DFT results

| crystal | space group | system | functional | remark | result | expt. |
|---|---|---|---|---|---|---|
| BCs3S3(100) slab | P2_1/c | - | G0W0 from r²SCAN, with the vacuum from r²SCAN | - | EA (G0W0) 0.18 eV; E_vac − E_VBM (G0W0, lowest-energy surface) 4.75 eV | - |
| Y7CmSi8O28 | P1 | - | r2SCAN meta-GGA | - | bulk elastic modulus 114 GPa | - |
| Ba3V4O13 | C2/c | - | r2SCAN meta-GGA | - | atomic volume 16.9 Å³ per atom | volume = 16.68 Å³/atom (diffraction) |
| LiBa4B3N6 | Im-3m | - | DFT (PBEsol) | - | calculated lowest direct bandgap 2.51 eV | - |
| potassium iridium oxide K4IrO5 | I4 | - | r2SCAN meta-GGA | - | net spin moment 0.00 Bohr magnetons per atom | - |
| YbNb8C6As4 | P2/m | - | r2SCAN meta-GGA | - | formation energy from the elements -0.63 eV per atom | - |
| BaH12Ir2Nd2Te(20-1) slab | C2/m | - | r2SCAN meta-GGA | - | specific surface energy 0.36 J/m^2 | - |
| BiCaMgO6Ta | P2_1 | - | DD-r²SCANH with spin-orbit coupling | - | calculated energy gap 4.87 eV | - |
| Al3Ba20Ca20Mg18P39 | Cm | - | LAK | - | net spin moment 0.00 Bohr magnetons per atom | - |
| Ta2Co5Ir | P4/mmm | - | r2SCAN meta-GGA | - | shear modulus G 115 GPa; elastic modulus 301 GPa | - |
| thallium barium indium oxide TlBa2InO5 | Ima2 | - | r2SCAN meta-GGA | - | bulk elastic modulus 97 GPa | - |
| K2LiMgMnO4 | Fddd | - | r²SCAN+U | - | net spin moment 0.00 Bohr magnetons per atom | - |
| Ni2W3O8 | P63mc | - | r²SCAN+U | - | atomic volume 11.1 Å³ per atom | - |
| Al7GaLu4O24Sc4(110) slab | P-1 | - | band alignment (HSE06, as a correction to r²SCAN) | - | barrier height for electron injection from InP (HSE06) 2.91 eV; hole barrier height Φ_h from InP (HSE06) 2.54 eV; lower of the electron and hole barriers from InP (HSE06, most stable facet) 2.54 eV | - |
| K5PS(10-10) slab | P6_3/mmc | - | RPBE | relaxed again to a volume 12% larger than its try's | H adsorption energy (RPBE) -0.25 eV | - |
| hafnium gallium lead carbide Hf6Ga2Pb3C3 | R-3m | - | r2SCAN meta-GGA | - | net spin moment 0.00 Bohr magnetons per atom | - |
| gamma-lithium metaborate | - | - | DD-r²SCANH | - | E_g^dir − E_g (DD-r2SCANH) 0.05 eV | - |
| strontium tantalum oxide Sr3Ta4O13 | P2_1 | - | r²SCAN+rVV10 | - | calculated energy gap 3.51 eV | - |
| TaV4S8 | Cm | - | r2SCAN meta-GGA | - | crystal density 4.51 g/cc; energy relative to competing phases 53 meV atom⁻¹; cohesion energy 5.05 eV per atom | - |
| magnesium zinc oxide Mg2ZnO3 | Pnma | - | r²SCAN+rVV10 | - | integrated intensity of the strongest infrared band 718 km/mol per formula unit; volume-normalized sum of all IR mode intensities 65.79 km/mol per Å³; fraction of the total IR intensity in the strongest line 19 %; frequency of the highest optical mode at q = 0 neglecting LO–TO splitting 636 cm⁻¹ | - |
| indium monoselenide | C2/m | H interstitial | the study of a defect (r²SCAN+rVV10, against HSE06's band edges) | - | formation energy of the defect with the Fermi level at mid-gap, under growth conditions that favour it 1.27 eV | - |
| Cs8I8O48PoSn7 | C2 | - | r²SCANh | - | calculated energy gap 1.99 eV | - |
| ZrFe4Si2 | Pnnm | (201) surface | r2SCAN meta-GGA | - | specific surface energy 2.27 J/m^2 | - |
| hafnium titanium nitride Hf6TiN8 | P-1 | - | r2SCAN meta-GGA | - | bulk elastic modulus 237 GPa | - |